First-principles data

## SrP3 in C2/m, at 3 GPa
sX-LDA results
calculated band gap: 0.0 eV

## C4MnNTe5 in C2/c
rVV10 results
volume: 24 Å³ per atom

## HfV2WO10 in P4, at 5 GPa
r²SCAN results
lattice constant a: 6.578 Å
lattice constant c: 3.946 Å
density: 6.070 g/cm³
mean distance to the nearest neighbour: 1.744 Å
shortest distance from W to its first shell of neighbours: 1.756 Å
longest distance from W to its first shell of neighbours: 1.905 Å

## rhombohedral KNbO3 in R3m, +1% biaxial strain in the (10-10) plane
PBEsol results
remark: without LO-TO splitting
top optical phonon: 583 cm⁻¹
expt.: unstrained KNbO3 (R3m): highest zone-centre phonon 600 cm⁻¹ (A1(TO) frequency)

## Zr2MoSi2 in P4/mbm
r²SCAN results
energy of formation: -0.8 eV per atom

## stannite CZTSe
HSE06 results
calculated band gap: 0.6 eV
expt.: Cu2ZnSnSe4 (kesterite, I-4): band gap 1.0 eV (approximate value)

## Cr5Ir in P4/mmm, on the lattice of Co5Ir
PBEsol results
density of states within about 0.2 eV of the Fermi level: 1.208 states/eV per atom

## Ag2MgSnSe2Te2 in C2
PET-OMat-S (machine-learned potential) results
volume: 31 Å³ per atom